Simulation summary

* trigonal PdPo2Pt (space group P-3m1, No. 164): PBEsol ωln 8.6 meV, intrinsic London penetration depth 38 nm, clean-limit coherence length 631 nm, superconducting gap anisotropy on the Fermi surface 44 %, λ⟨ω²⟩ 56 meV²
* Rh2ZnIn (space group Fm-3m): phonons alone in PBEsol, at 300 K electronic mean free path ℓ at T = 300 K 39.3 nm
* Ta2Nb (space group Cmme): PBEsol with the coupling to phonons linear specific heat coefficient 19.17 mJ/(mol K²)
* orthorhombic SbSBr (antimony sulfobromide) (space group Pnma, No. 62): r2SCAN+D4 with independent particles and HSE06's gap spread of the absorption onset energy E_onset between polarisations 0.24 eV
* tetragonal AsBO4Zn4 (space group I-4, No. 82): DD-r2SCANH with spin-orbit coupling energy by which the lowest direct gap exceeds the band gap with the DD-r2SCANH functional 0.25 eV
* NaSn2 (space group P6/mmm): r2SCAN, for the best-conducting or the mean polarisation (remark: above a zero of ε1 at 0.78 eV that is too damped to count) energy ħω_pl of the lowest plasma resonance (highest-conductivity or mean polarisation) 4.46 eV
* rhombohedral Cu2NaSi (space group R-3m, No. 166): PBE net magnetization 0.00 μB per atom
* chalcopyrite silver indium selenide: HSE06+D3 calculated smallest direct band-gap energy Eg,dir 1.00 eV, crystallographic density Dx 5.87 g/cm³, energy above the convex hull of competing phases -19 meV atom⁻¹; vs observed: band gap 1.24 eV (chalcopyrite, 300 K), density 5.81 g/cm³ (chalcopyrite, X-ray)
* TaMoS4 (space group P-6m2): r²SCAN highest magnetic moment on any atom 0.26 Bohr magnetons, magnetization 0.06 T, magnitude of the spin polarisation of the Fermi-level density of states 43 %, energy of the lowest non-ferromagnetic order relative to the ferromagnetic state 13 meV per magnetic atom
* Ba2ReO5(CN) (space group Pm): r2SCAN+rVV10 lowest optic-mode frequency ω_opt,min 42 cm⁻¹, maximum zone-center phonon frequency with LO-TO splitting 2130 cm⁻¹, combined spectral width of the hyperbolic regions 307 cm⁻¹, lowest polar transverse optical phonon frequency ωTO 42 cm⁻¹
* AgNbO3 (space group Pmc21): r²SCAN formation energy per atom -2.08 eV/atom
* tetragonal AlCs2H5 (space group P4/mmm, No. 123): B3LYP average volume per atom 20.9 Å³ per atom
* monoclinic C3Mo2Tb2 (space group C2/m, No. 12): r²SCAN formation energy per atom -0.45 eV/atom
* Al2Ge2O7 (space group C2/m): r²SCAN me* 0.37 m0
* rhombohedral BiCs2Se6 (space group R-3, No. 148): r2SCAN+rVV10 solar-weighted absorptance of a planar surface 73 %, −ε1/ε2 at 633 nm 0.00, reflectance at 633 nm 22 %, daylight transmittance at a film thickness of 200 nm 3 %, 633 nm reflectivity contrast between light polarizations 1 points
* monoclinic HK2NbO4 (space group Cm, No. 8): r²SCAN formation energy per atom -2.27 eV/atom
* cubic Hg3In4 (space group I-43d, No. 220): a learned potential, at 300 K with vibrations, on a structure that the potential relaxed and DFT didn't V(300 K) from an ML potential including phonons 25.54 Å³ per atom
* cubic CsIO3 (cesium iodate) (space group Pm-3m, No. 221): r2SCAN+rVV10 formation energy per atom -0.72 eV/atom; vs observed: CsIO3 (phase not stated): formation enthalpy -526.3 kJ/mol (298 K)
* rhombohedral GeSnTe2 (space group R3m, No. 160): r2SCAN+rVV10 calculated smallest direct band-gap energy Eg,dir 0.60 eV
* cubic H6LiNi2Sc (space group Fm-3m, No. 225): PET-OMat, Reuss's bound at 300 K (on a structure that the potential relaxed and DFT didn't) MLFF Reuss bound on the bulk modulus at T = 300 K 101 GPa
* monoclinic F4Hg3MoO2 (space group C2, No. 5), no spin: r2SCAN+rVV10 average volume per atom 16.8 Å³ per atom
* KLaS2 (space group R-3m): r2SCAN+rVV10 average volume per atom 28.7 Å³ per atom; vs observed: volume 28.79 Å³/atom (300 K, diffraction)
* trigonal CLi4Mg2S2 (space group P-3m1, No. 164): r2SCAN+rVV10 with independent particles and HSE06's gap, where absorption reaches 1 per μm (remark: by direct transitions alone, 0.72 eV above the indirect gap) E(α = 1 μm⁻¹) 2.58 eV
* Rb2SrMgI6 (space group Cmc21): r²SCAN calculated smallest direct band-gap energy Eg,dir 4.22 eV
* trigonal ClCrTe (space group P3m1, No. 156): r2SCAN+rVV10, averaged at 300 K ⟨mh*⟩ 0.75 m0
* Cr2AlB2 (space group Cmmm): r²SCAN net magnetization 0.00 μB per atom
* rhombohedral ScBr3 (scandium bromide) (space group R-3, No. 148), gap: HSE06: the Bethe-Salpeter equation (on r2SCAN's bands, from HSE06's gap) optical gap (first bright exciton, based on the HSE06 fundamental gap) 3.42 eV
* orthorhombic N3NaTi2 (space group Cmc2_1, No. 36): r²SCAN net magnetization 0.00 μB per atom
* BaNb2O6 (space group P4): r²SCAN net magnetization 0.00 μB per atom
* hexagonal AuLuPb (space group P6_3mc, No. 186): r²SCAN formation energy per atom -0.61 eV/atom
* orthorhombic AsP (space group Pnma, No. 62): vdW-DF-cx formation energy per atom 0.06 eV/atom
* orthorhombic Po3Rh (space group Pnma, No. 62): r2SCAN+D4 crystallographic density Dx 10.27 g/cm³, energy above the convex hull of competing phases 34 meV atom⁻¹, density of states at the Fermi level 0.43 per eV per atom